Simulation summary

ordered BeSn0.5Si0.5Sb2 (I-4, tetragonal) | PBEsol0 | volume 25.5 A^3/atom
TaAuAg (P4/nmm), (110) surface, 8.1 Å film | HISS | calculated band gap 0.00 eV
PtY2Si (P21/m, monoclinic), (001) surface plane, 7.3 Å film | HSEsol+SOC (remark: doubtful) | WF 2.58 eV
Zn5MgS5Te (P3m1, trigonal) | mBEEF | calculated widest band gap in the vicinity of the Fermi level 0.996 eV | calculated energy separation between the highest filled and lowest empty states 0.996 eV
Ta4W2Mo3 (P-3m1), (10-10) surface, 11.7 Å film | HSE | DOS near EF (about ±0.2 eV) 0.627 states/eV per atom
Ga3AgBa (I4mm, tetragonal), (100) surface plane, 9.0 Å film | HSE (remark: doubtful: it includes the strain energy of another functional's geometry) | surface formation energy 0.70 J/m2
RuCo2Ag (P3m1), neutral N interstitial, 36-atom cell | HSE | M_tot per cell 43.7 μ_B | largest on-site spin moment 2.200 μ_B
ZrTa7C4 (P3m1) | MACE-MPA-0 (machine-learned potential) | bulk modulus B0 259 GPa
Ti2Nb2Mo2CoCu (P-4m2) | WC | DOS near EF (about ±0.4 eV) 0.868 states/eV per atom | spin polarisation in the vicinity of the Fermi level 2.07 % | largest on-site spin moment 0.534 μ_B
AlGaScN3 (P63mc, hexagonal), carbon on the nitrogen site (CN) (next to 3 Al and 1 Sc), 1 in 18 | r²SCAN | a-axis length 3.277 Å | length of lattice vector c 15.67 Å | doped-site bond distance d_avg, averaged over the 4 nearest neighbours 2.074 Å | relative change in volume per atom 0.824 %
Zn11NiMg (P-1, triclinic), cobalt on the zinc site (CoZn) (next to 10 Zn), 1 in 22 | PET-OMat-S (machine-learned potential) (remark: doubtful) | ΔE_sub -0.56 eV
WMo2SSe5 (Cm) | r2SCAN+rVV10 | mh* (harmonic average over directions) 0.857 m_0
HgRh2Pd2La (Imm2, orthorhombic) | GGA-PBEsol | volume 17.8 A^3/atom
cubic strontium titanate (Pm-3m, cubic) | DD-r2SCANH | calculated band gap 3.60 eV; vs measured: band gap 3.1 eV (powder, diffuse reflectance)
Al4PtIr3 (P4/mmm, tetragonal) | r²SCAN | DOS near EF (about ±0.2 eV) 0.178 states/eV per atom
MgY4AuZn2 (R-3m), neutral Y-on-Mg antisite, 32-atom cell | r²SCAN | DOS near EF (about ±0.4 eV) 0.752 states/eV per atom
Hf2MgC (R3m, rhombohedral), (11-20) surface plane, 9.8 Å film | HISS (remark: doubtful: it includes the strain energy of another functional's geometry) | surface formation energy 2.16 J/m2
ErHCl (R-3m, rhombohedral), atomically thin sheet, 1 layer | HSE06+D3(BJ) | magnetic moment per atom 1.01 Bohr magnetons per atom
Ti3Hf2Si4 (P21/c, monoclinic) | r²SCAN | a-axis length 6.784 Å | lattice parameter b 6.773 Å | length of lattice vector c 6.593 Å | β (conventional cell) 109.1 deg
ordered Zr0.25Ti0.75Sb0.5P0.5 (P3m1, trigonal), neutral antimony antisite on the phosphorus site (SbP) (next to 6 Ti), 32-atom cell, from the pure elements | r²SCAN | E_form 2.29 eV
Bi2Pd4AgY (P4/mmm, tetragonal) | r²SCAN | DOS near EF (about ±0.4 eV) 0.466 states/eV per atom | mixing energy relative to YPd2Bi and AgPd2Bi in the P4/mmm structure -1.587 meV/atom
SnV4C2Se (P-6m2, hexagonal), (11-20) surface plane, 7.7 Å film | GGA-PBEsol | DOS near EF (about ±0.2 eV) 0.888 states/eV per atom
Ta3Cu2 (I4/mmm), neutral Ta vacancy (14-fold site), 25-atom cell | GGA-PBEsol | DOS near EF (about ±0.4 eV) 0.596 states/eV per atom
Ba2SrCu3As3 (R32) | PBEsol+D3 (remark: doubtful: it includes the strain energy of another functional's geometry) | mixing energy relative to SrCuAs and BaCuAs in the P-6m2 structure 10.18 meV/atom
B3P2Sb (P3m1, trigonal), neutral boron antisite on the phosphorus site (BP) (site 4 of 4), 48-atom cell, from the pure elements | GGA-PBEsol (remark: doubtful) | E_form 2.73 eV
CoTa (Cmcm, orthorhombic), (010) surface plane, 12.4 Å film | GGA-PBEsol | WF 3.96 eV
Bi2SnZr6 (P-62m, hexagonal), (10-10) surface plane, 20.0 Å film | r²SCAN | DOS near EF (about ±0.2 eV) 0.670 states/eV per atom
Fe5Mn3 (Pmm2, orthorhombic) | PBEsol+DMFT | maximum dynamically screened moment of a d shell in the paramagnetic state 0.337 μ_B | highest instantaneous on-site magnetic moment of the d electrons 2.055 μ_B | quasiparticle mass renormalization 1.505
CaRbCsCl4, film with its surfaces parallel to the (100) planes, about 8 Å thick, with Ba for the outermost Ca | GGA-PBEsol | E_vac − E_VBM 6.17 eV
ordered Sr0.5Ca0.5CrO4 (I-4m2, tetragonal), (100) surface plane, 3.7 Å film | GGA-PBEsol | electron affinity χ 4.23 eV
CdCu2GeS3Te (Cm, monoclinic), phosphorus on the sulfur site (PS) (site 1 of 2), 1 in 12 | PET-OMat-S (machine-learned potential) | ΔE_sub 0.87 eV
AlCo2Si (Fm-3m, cubic), (110) surface plane, 7.9 Å film | PET-OMat-S (machine-learned potential) | surface formation energy 1.40 J/m2